Computed values

Calculations on a sheet of Ca2FeO3Cl (-2% biaxial strain in its plane) with r2SCAN meta-GGA yield a work function of 4.48 eV. Calculations on SrZrPd4Ga4 (P4mm, no. 99) with PET-OMat-S (machine-learned potential) yield an energy of formation of -0.61 eV/atom. With revPBE+D3(BJ), we obtain for PbCdSSe (R3m) (on the lattice of PbZnSSe) a calculated smallest direct gap of 1.235 eV. With PBE0, we obtain for TiSiO4 (F-43m, no. 216) (at 6 gigapascals) a calculated band gap of 6.84 eV. Calculations on YSc (P-6m2) (-1.2% biaxial strain in the (0001) plane) with SCAN yield a density of states within about 0.2 eV of the Fermi level of 1.935 states/eV per atom, a mean Fermi velocity of 2.378 10⁵ m/s, an energy relative to the unstrained cell of 2.984 meV/atom and a mean in-plane stress, positive in tension of -1.273 GPa. With PET-OMat-S (machine-learned potential), we obtain for Sc3InAlN5 (Cm, no. 8) a volume of 11.3 Å³/atom. With DFT (PBEsol), we obtain for ScTe (P63mc, no. 186) a density of 4.525 g/cm³, a mean distance to the nearest neighbour of 2.799 Å, a lattice constant a of 4.141 Å, a lattice constant c of 8.529 Å and a shortest distance from Sc to another atom of 2.799 Å. In the lab, ScTe (hexagonal, P63/mmc) shows a density of 5.65 g/cm³ (298 K). Calculations on Pb2SnHfO6 (R3m, no. 160) with DFT (PBE) (remark: doubtful) yield a hole mass (harmonic mean over directions) of 1.797 m_e. Calculations on a sheet of NbS2 (+3% biaxial strain in its plane) with GFN1-xTB (tight binding) yield a density of states at the Fermi level of 2.179 states/eV per atom, an energy relative to the unstrained cell of 14.68 meV/atom and a mean in-plane stress, positive in tension of 2.287 N/m. With HSE06 hybrid DFT, we obtain for Sn2Ge2SeS2Te (P1, no. 1) (remark: doubtful: it includes the strain energy of another functional's geometry) an energy relative to the Pm order with 67% unlike pairs of 3.133 meV/atom. With PET-OMat-S (machine-learned potential), we obtain for CsAlO2 (Fd-3m, no. 227) a bulk modulus of 87 GPa. With PBE+D3(BJ), we obtain for CuSbSe2 (P21/m, no. 11) a density of 6.315 g/cm³, a mean distance to the nearest neighbour of 2.537 Å, a lattice constant a of 6.520 Å, a lattice constant b of 3.996 Å, a lattice constant c of 6.930 Å and a β of the conventional cell of 90.80 °. With DFT (PBEsol), we obtain for Y3ReB7 (Cmcm, no. 63) (under biaxial strain of -1.6% in the (001) plane) an energy relative to the unstrained cell of 7.733 meV/atom and a mean in-plane stress, positive in tension of -6.619 GPa. Calculations on TiSi2O6 (C222) (-2.25% biaxial strain in the (100) plane) with RPBE+U yield a hole mass (harmonic mean over directions) of 2.181 m_e. With PET-MAD-S 1.6 (machine-learned potential), we obtain for SnGeSi4N8 (Pm, no. 6) (ε_biax = +3% in the (001) plane, all other strains zero) an energy relative to the unstrained cell of 29.24 meV/atom and a mean in-plane stress, positive in tension of 13.14 GPa. With vdW-DF-C09, we obtain for Cu (Fm-3m, no. 225) a volume of 11.3 Å³/atom. Measurements on it find a volume of 11.49 Å³/atom (180 K, diffraction). Calculations on CrCuPb2Bi (P42/mnm, no. 136) with DFT (PBE) yield an energy of formation of 0.32 eV/atom. Calculations on InAlO3 (P63/mmc, no. 194) (under biaxial strain of -2% in the (0001) plane) with DFT (PBEsol) yield a mean electron mass of 0.28 m_e. Calculations on Li5SbO5 (C2/m, no. 12) with DFT (PBEsol) yield a mean electron mass of 0.54 m_e. Calculations on Mn3Fe3GaBi (P-6m2) (-2% uniaxial strain along [0001]) with AM05 yield a density of states within about 0.2 eV of the Fermi level of 0.898 states/eV per atom, a spin polarisation near the Fermi level of 11.48 % and a largest spin moment on one atom of 2.121 μB. With r2SCAN meta-GGA, we obtain for Ti2S3O (Amm2, no. 38) (uniaxial strain ∥ [010]: +0.8%) (remark: doubtful: it includes the strain energy of another functional's geometry) an energy relative to the unstrained cell of -0.877 meV/atom. With r2SCAN meta-GGA, we obtain for hexagonal-diamond Ge (at 4.5 gigapascals) (remark: without LO-TO splitting) a top optical phonon of 316 cm-1. Experiment gives Ge (4-layer polytype, P63/mmc) at ambient pressure a highest zone-centre phonon of 299 cm⁻¹ (powder, Raman). Calculations on WVS2Se2 (P-3m1) with PBE+D3(BJ) yield a net moment of 0.14 μB/atom. Calculations on cubic Na3SbS4 (uniaxial strain ∥ [111]: +2%) with MACE-MPA-0+D3(BJ) (machine-learned potential) yield a volume of 22.3 Å³/atom. When unstrained Na3SbS4 (P-421c) is measured, the volume is 23.39 Å³/atom (diffraction). With PBE+D3(BJ), we obtain for ordered Sb2Se1.5Te1.5 (Pmn21, no. 31) (under biaxial strain of -1% in the (010) plane) a lattice constant a of 4.073 Å, a lattice constant b of 12.23 Å, a lattice constant c of 11.46 Å, a density of 6.436 g/cm³, a mean distance to the nearest neighbour of 2.787 Å and a shortest distance from Sb to its first shell of neighbours of 2.649 Å. Calculations on SnGeO3 (C2/m, no. 12) (under biaxial strain of -1.5% in the (001) plane) with PET-OMat-S+D3(BJ) (machine-learned potential) yield an energy relative to the unstrained cell of 4.070 meV/atom and a mean in-plane stress, positive in tension of -3.236 GPa. Calculations on ordered InP0.4As0.6 (R3m, no. 160) with SevenNet-0 (machine-learned potential) yield a lowest optical phonon at the zone centre (negative if imaginary) of 30.91 cm⁻¹. Calculations on rock-salt InN (Fm-3m, no. 225) with DFT (PBE) yield a bulk modulus of 154 GPa. Experimentally, InN (Fm-3m) has a bulk modulus of 170 GPa (rocksalt). With SevenNet-0 (machine-learned potential), we obtain for MnFePtNi9 (P4mm, no. 99) an elastic constant C44 of 88.19 GPa, a Poisson's ratio (Hill average) of 0.364, a longitudinal speed of sound in a polycrystal of 5.251 km/s, a transverse speed of sound in a polycrystal of 2.429 km/s and an elastic Debye temperature of 361.8 K. With DFT (PBE), we obtain for KCo4Ge2 (I4/mcm, no. 140) a net moment of 0.74 μB/atom. With DFT (PBE), we obtain for AgAlB4C4 (P2/m, no. 10) (uniaxial strain ∥ [001]: +1%) a lattice constant a of 4.714 Å, a lattice constant b of 2.767 Å, a lattice constant c of 7.723 Å, a density of 3.864 g/cm³, a mean distance to the nearest neighbour of 1.686 Å and a shortest distance from C to its first shell of neighbours of 1.546 Å. Calculations on MgGe2HfO5 (P3m1) with rev-vdW-DF2 yield a hole mass (harmonic mean over directions) of 4.677 m_e.